DFT results

We ran GGA-PBEsol on a (110)-oriented tetragonal hafnium tantalum carbide HfTaC₂ surface (No. 123) (9.0 Å thick film) and found that its surface energy is 1.78 J/m2.
When a two-dimensional crystal of monoclinic MoWSeTe₃ (No. 12) (1-layer slab) is calculated with rev-vdW-DF2, the mean distance to the nearest neighbour is 2.637 Å, the height between the outermost atoms is 3.712 Å, the lattice constant a is 3.476 Å and the lattice constant b is 6.007 Å.
When a neutral Cd vacancy in stannite Cu2CdSnS4 (I-42m) (32-atom cell, from the pure elements) is calculated with GGA-PBE, the formation energy is 1.97 eV.
When P substituting for S (3-fold site) in monoclinic Sb₂S₃ (No. 12) (on 1 of 18 sublattice sites) is calculated with PBE+D3(BJ), the computed widest gap near the Fermi level is 0.617 eV and the computed gap between filled and empty levels is 0.000 eV. As measured, undoped Sb2S3 (orthorhombic, Pnma) has a band gap of 1.7 eV (300 K).
When double perovskite WCuBa₂O₆ is calculated with GGA-PBE, the volume is 13.9 Å³/atom. In experiments on WCuBa2O6 (I4/m), the volume is 13.37 Å³/atom (diffraction).
We ran r²SCAN+D3(BJ) on a two-dimensional crystal of monoclinic Mo₄SSe₇ (No. 8) (2L) and found that its computed smallest direct gap is 1.394 eV.
We ran DFT-LDA on tetragonal Sm-Pd-Ga compound SmPd₂Ga₂ (No. 139) and found that its volume is 17.8 Å³/atom. Measurements on it find a volume of 18.52 Å³/atom (298 K, diffraction).
When Suzuki-type MnNa₆Cl₈ is calculated with RPBE (remark: doubtful: it includes the strain energy of another functional's geometry), the formation energy is -1.67 eV/atom.
When W substituting for Ta (6-fold site) in hexagonal tantalum aluminum carbide Ta₃AlC₂ (No. 194) (on 1 of 24 sublattice sites) is calculated with GGA-PBEsol, the lattice constant a is 3.075 Å, the lattice constant c is 19.11 Å, the mean distance from the doped site to its 6 nearest neighbours is 2.185 Å and the change in volume per atom is -0.232 %.
When the (0001) surface of ilmenite CdSnO3 (R-3) (20.0 Å film) is calculated with DFT-LDA (remark: doubtful: it includes the strain energy of another functional's geometry), the surface energy is 0.73 J/m2.
When a (11-20)-oriented trigonal lutetium yttrium oxide LuYO₃ surface (No. 156) (3.6 Å thick film) is calculated with GGA-PBEsol, the surface energy is 1.35 J/m2.
When neutral antisite Cd on the Te sublattice in tetragonal cadmium zinc telluride CdZnTe₂ (No. 115) (supercell of 32 atoms) is calculated with HSE06@PBE, the computed widest gap near the Fermi level is 0.678 eV and the computed gap between filled and empty levels is 0.678 eV.